Calculated properties

Cu3SbS4 (space group P-43m), +1.2% uniaxial strain along [111] | r2SCAN+rVV10 | theoretical band gap: 0.0 eV; vs observed: unstrained Cu3SbS4 (famatinite, I-42m): band gap = 0.74 eV (298 K)
Mg2Y2LuIn (space group P-3m1), -0.75% biaxial strain in the (0001) plane | r2SCAN+SOC | theoretical band gap: 0.0 eV
HgCd<sub>2</sub>S<sub>3</sub> (space group Cmc2<sub>1</sub>) | HSE06 | theoretical band gap: 1.6 eV
Pb<sub>2</sub>MgS<sub>3</sub> (space group Immm) | CAM-B3LYP | theoretical band gap: 3.6 eV
Li2CdSnTe3Se (space group Cm) | r2SCAN+rVV10+SOC | theoretical band gap: 1.0 eV
perovskite potassium zinc fluoride (space group Pm-3m) | PBEsol | theoretical band gap: 3.7 eV
Na2SnZrSe2S2 (space group P2/m) | HSE06 | theoretical band gap: 0.2 eV
LaAuGa2 (space group R-3m) | LDA | theoretical band gap: 0.0 eV
ordered CuGaSe<sub>0.5</sub>S<sub>1.5</sub> (space group C2) | HSE06 | theoretical band gap: 1.9 eV; vs observed: CuGaSe0.5S1.5 (alloy, I-42d): band gap = 2.29 eV (experimental value quoted from Samanta)
AgAuCaGe<sub>2</sub> (space group I-4m2) | HISS+SOC | theoretical band gap: 0.0 eV
NaBZrO<sub>4</sub> (space group I-4) | LDA+U | theoretical band gap: 4.1 eV
lanthanum silver oxysulfide (LaAgOS) (space group Cmme), fixed LaAuOS cell | mBJ | theoretical band gap: 2.6 eV
BiRuZrLi (space group F-43m), fixed LiZrRuSb cell | PBEsol | theoretical band gap: 0.9 eV
4H-Au (space group P63/mmc), started as P63/mmc | HSE06 | theoretical band gap: 0.0 eV; vs observed: Au (Fm-3m): band gap = 0 eV (a metal, no gap)
ordered BaTe<sub>0.2</sub>Se<sub>0.8</sub> (space group Immm) | HSE06 | theoretical band gap: 2.6 eV
rock salt indium arsenide, -1.5% [110] uniaxial strain | HISS | theoretical band gap: 0.0 eV; vs observed: unstrained InAs (F-43m): band gap = 0.41 eV (12 K, photoluminescence)
InTlK<sub>2</sub>O<sub>4</sub> (space group P2/m) | evGW0@r2SCAN | theoretical band gap: 2.8 eV
Al<sub>2</sub>GaN<sub>3</sub> (space group Cmc2<sub>1</sub>), fixed InAl<sub>2</sub>N<sub>3</sub> cell | PBEsol | theoretical band gap: 2.6 eV; vs observed: Al2GaN3 (alloy, P63mc): band gap = 4.87 eV (film, optical transmittance and reflectance)
ordered Sn<sub>0.5</sub>Si<sub>0.5</sub>O<sub>2</sub> (space group Cmmm) | HSE06 | theoretical band gap: 4.1 eV
ordered Cs0.5RbK0.5S (space group #115), +2.4% strain applied along the [100] axis | LDA | theoretical band gap: 1.7 eV
PbBiO2F (space group P21/m) | DD-r2SCANH | theoretical band gap: 4.0 eV
palmierite-type Nb<sub>2</sub>Ba<sub>3</sub>O<sub>8</sub>, under biaxial strain of -2% in the (10-10) plane | DSH | theoretical band gap: 7.6 eV
Zn4SnSiO8 (space group I-4) | TASK | theoretical band gap: 3.4 eV
ordered In<sub>0.8</sub>Al<sub>0.2</sub>P<sub>0.2</sub>As<sub>0.8</sub> (space group R3m), -3% [11-20] uniaxial strain | r2SCAN+rVV10 | theoretical band gap: 0.5 eV
IrHfLiGe (space group F-43m), fixed LiHfIrSn cell | mTASK | theoretical band gap: 1.0 eV
Zn<sub>3</sub>V<sub>2</sub>NbTi<sub>6</sub> (space group Cmmm) | HSE06 | theoretical band gap: 0.0 eV
ordered PbSe<sub>0.8</sub>Te<sub>0.2</sub> (space group C2/m), +0.75% [001] uniaxial strain | r2SCAN | theoretical band gap: 0.7 eV
Au2PdInSb (space group P3m1) | HSE06 | theoretical band gap: 0.0 eV
ordered Cd<sub>0.6</sub>Hg<sub>0.4</sub>Se (space group I-4m2), -1% [100] uniaxial strain | r2SCAN | theoretical band gap: 0.2 eV
gamma-Si3N4 (space group Fd-3m), +3.6% shear strain between [001] and [110] | HSE06 | theoretical band gap: 4.3 eV; vs observed: unstrained Si3N4 (Fd-3m): band gap = 5.05 eV
GaAg<sub>2</sub>SrGe (space group Imm2), fixed SrZn<sub>2</sub>GaGe cell | HISS | theoretical band gap: 0.0 eV
beryllium oxide (BeO) (space group P4<sub>2</sub>/mnm) | M08-HX | theoretical band gap: 12.1 eV; vs observed: BeO (P63mc): band gap = 10.5 eV